Simulation summary

Compound & Space group & System & observed & Method & Computed band gap [eV] \\
\hline
WP2 & Cmc21 & +0.5% biaxial strain in the (100) plane & unstrained WP2 (Cmc21): band gap = 0 eV (a metal, no gap) & GGA-PBE & 0.00 \\